Simulation summary

Calculations on Y4AlN3 (P63/mmc) with r²SCAN+rVV10 yield a bulk modulus B0 of 122 GPa.

With DFT-r2SCAN, we obtain for rhombohedral Ac1 Al2 O6 Pr1 (R32, #155) (remark: 4f levels left out) a calculated bandgap energy of 4.3 eV.

With HSEsol, we obtain for monoclinic Ag16 Ca7 Cd1 Te16 (P2/m, #10) a volume per atom of 26 Å³/atom.

Calculations on monoclinic Ga1 I3 In1 (P2_1/c, #14) with r²SCAN+rVV10 yield a bulk modulus B0 of 14 GPa.

Calculations on a neutral oxygen vacancy in orthorhombic B1 Be2 F1 O3 (Pbca, #61) (at the O-rich extreme) with DFT-r2SCAN yield a formation energy E_f of 7.3 eV.

Calculations on a (10-2)-oriented surface of triclinic Br18 Cs6 In1 Pb5 (P-1, #2) with r²SCAN+rVV10 yield a specific surface energy of 0.3 J m⁻².

Calculations on orthorhombic O7 Sn2 Sr3 (Cmcm, #63) with DFT-HSE06 yield a net magnetic moment μ of 0.0 μ_B/atom.

With r²SCAN+rVV10, we obtain for Cd2Pd(BF4)2F6 (P-3) a volume per atom of 12 Å³/atom.

With DFT-r2SCAN, we obtain for CsCl-type IrGa a volume per atom of 14 Å³/atom. In the lab, it shows a volume of 13.55 Å³/atom (diffraction).

With r²SCAN+rVV10 with independent particles and HSE06's gap, we obtain for triclinic H1 In2 K5 Li1 N1 S5 (P1, #1) (gap: HSE06, wavelength: 589, thickness: 500) a polarization anisotropy of the absorption onset of 0.18 eV, an optical absorption coefficient α at 589 nm of 0.00 per μm, a photovoltaic efficiency limit for an absorber thickness of 500 nm of 1.6 %, an electronic contribution to the relative permittivity at the independent-particle level of 3.72 and a νd of 16.4.

With DFT-r2SCAN, we obtain for Sc3Al2N2 (I4/mmm) a modulus of rigidity of 103 GPa and a Young modulus of 243 GPa.

Calculations on monoclinic Cl4 Ge1 H12 S12 Zn7 (C2, #5) with DD-r²SCANH with spin-orbit coupling yield a calculated bandgap energy of 5.5 eV.

Calculations on a (112)-oriented surface of tetragonal Cu1 Mg2 Rh1 Sb2 (I-42d, #122) with r²SCAN+rVV10 yield a specific surface energy of 1.2 J m⁻².

Calculations on hexagonal As1 Pt1 Rh1 (P-62m, #189) with DFT-r2SCAN yield a net magnetic moment μ of 0.0 μ_B/atom.

Calculations on trigonal lithium gallium disulfide (P3m1, #156) with DFT-r2SCAN yield a r2SCAN electronic dielectric constant of 4.71.

With DFT-r2SCAN, we obtain for Ta2ReAu (P4/nmm) a bulk modulus B0 of 251 GPa.

With an estimate of Ce³⁺'s light (r²SCAN+U ΔSCF and a learned potential's force constants), we obtain for monoclinic Ba1 Ca1 O8 W2 (C2/m, #12) an estimated Stokes shift of the Ce³⁺ emission of 0.38 eV and an estimated PL linewidth of each Ce(III) doublet component at T = 300 K of 261 meV.

Calculations on triclinic Bi1 K2 S1 Te1 (P-1, #2) with DFT-HSE06 yield a calculated smallest direct gap of 1.94 eV.

Calculations on LiV7O16 (Pm) with r²SCAN+U yield a volume per atom of 11 Å³/atom.

Calculations on monoclinic F12 Sr1 V2 (C2/c, #15) with r²SCAN+U+rVV10 yield an enthalpy of formation of -3.1 eV per atom.

With r²SCAN+U, we obtain for cubic O7 Ti2 Tl2 (Fd-3m, #227) a net magnetic moment μ of 0.0 μ_B/atom.

Calculations on the (101) surface of Ta2Nb3Te4 (C2/m) with DFT-r2SCAN yield a specific surface energy of 0.3 J m⁻².

Calculations on a (01-12)-oriented surface of rhombohedral Bi13 O24 Tm3 (R3, #146) with DFT-r2SCAN yield a specific surface energy of 0.6 J m⁻².

With DFT-HSE06, we obtain for trigonal Gd2 Ir1 O6 (P321, #150) a calculated bandgap energy of 2.0 eV.